{"compound": "VPO5", "space_group": "P4/nmm", "system": "started as P4/n", "method": "LAK", "calculated smallest direct gap [eV]": 1.900}
{"compound": "monoclinic TiZr₂S₅Se", "space_group": "Cm", "system": "-2.25% biaxial strain in (001), no Poisson relaxation", "method": "r2SCAN+D3(BJ)", "calculated smallest direct gap [eV]": 0.712}
{"compound": "orthorhombic LaPS", "space_group": "Pnma", "system": "-1.5% uniaxial strain parallel to [100]", "method": "r2SCANh", "calculated smallest direct gap [eV]": 1.407}
{"compound": "tetragonal In₄Al₂Sb₃As₃", "space_group": "P4̄m2", "method": "HSE", "calculated smallest direct gap [eV]": 0.391, "median energy of the optical transitions [eV]": 3.931}
{"compound": "Ta3SBr7", "space_group": "Cm", "system": "+1.5% uniaxial strain along [010]", "method": "r2SCAN+D3(BJ)", "calculated smallest direct gap [eV]": 0.998}
{"compound": "tetragonal BeCu₂GeS₄", "space_group": "I4̄", "system": "ε_biax = -1% in the (001) plane", "method": "HSE", "calculated smallest direct gap [eV]": 2.571, "median energy of the optical transitions [eV]": 7.064, "energy relative to the unstrained cell [meV/atom]": 1.321, "mean in-plane stress, positive in tension [GPa]": -1.191}
{"compound": "orthorhombic SnBrI", "space_group": "Pnma", "system": "ε_biax = +1% in the (001) plane", "method": "HSE", "calculated smallest direct gap [eV]": 3.066}
{"compound": "Cd6Se4TeS", "space_group": "C222", "method": "r2SCAN+rVV10", "calculated smallest direct gap [eV]": 0.977}
{"compound": "SnS₂", "system": "2D sheet", "method": "rev-vdW-DF2", "calculated smallest direct gap [eV]": 1.737}
{"compound": "RbMg4As3", "space_group": "P4/mmm", "method": "HSE", "calculated smallest direct gap [eV]": 1.949, "hole mass (harmonic mean over directions) [m_e]": 0.709}
{"compound": "triclinic Mg₁₀N₄SeS₃", "space_group": "P1", "method": "GW (G0W0 from r2SCAN)", "calculated smallest direct gap [eV]": 2.628}
{"compound": "trigonal Ti₃Pt₂NiSi₃", "space_group": "P3m1", "system": "+2% uniaxial deformation along [112̄0], cell otherwise fixed", "method": "HSE", "calculated smallest direct gap [eV]": 1.783}
{"compound": "tetragonal Ca₂SnSiP₄", "space_group": "I4̄", "method": "SCAN0", "calculated smallest direct gap [eV]": 3.373}
{"compound": "monoclinic YLuCl₂Br₄", "space_group": "C2", "method": "vdW-DF2", "calculated smallest direct gap [eV]": 3.948}
{"compound": "tetragonal Ca₃AsClBr₂", "space_group": "P4/mmm", "method": "HSE", "calculated smallest direct gap [eV]": 2.589}
{"compound": "triclinic C₁₆H₁₆N₂S₄", "space_group": "P1̄", "system": "at a pressure of 4 GPa", "method": "r2SCAN+D3(BJ)", "calculated smallest direct gap [eV]": 1.744}
{"compound": "trigonal GeSi₂", "space_group": "P3̄m1", "method": "r2SCAN0", "calculated smallest direct gap [eV]": 2.044}
{"compound": "triclinic C₁₀H₁₂As₂", "space_group": "P1̄", "method": "HSE06+D3(BJ)", "calculated smallest direct gap [eV]": 3.638}
{"compound": "triclinic C₃₀H₁₂O₄", "space_group": "P1̄", "system": "at a pressure of 6 GPa", "method": "DSH", "calculated smallest direct gap [eV]": 2.106, "measured": "C30H12O4 (P-1): optical gap 2.2 eV (film, UV-vis absorption onset)"}
{"compound": "CdPb4Te2Se3", "space_group": "Cm", "method": "HSE", "calculated smallest direct gap [eV]": 1.310}
{"compound": "monoclinic Ti₅Pt₃Ni₂Ge₅", "space_group": "C2", "system": "at a pressure of 15 GPa", "method": "GW (G0W0 from r2SCAN)", "calculated smallest direct gap [eV]": 1.287}
{"compound": "Cd2Zn3Se3Te2", "space_group": "R3m", "system": "at 1.5 GPa", "method": "HSE", "calculated smallest direct gap [eV]": 0.897}
{"compound": "tetragonal PbSe", "space_group": "I4/mmm", "method": "HSE12", "calculated smallest direct gap [eV]": 1.897, "median energy of the optical transitions [eV]": 3.674, "measured": "PbSe (rocksalt, Fm-3m): smallest direct gap 0.29 eV (300 K)"}
{"compound": "Na6H4ClF", "space_group": "C2/m", "method": "HSE", "calculated smallest direct gap [eV]": 4.981}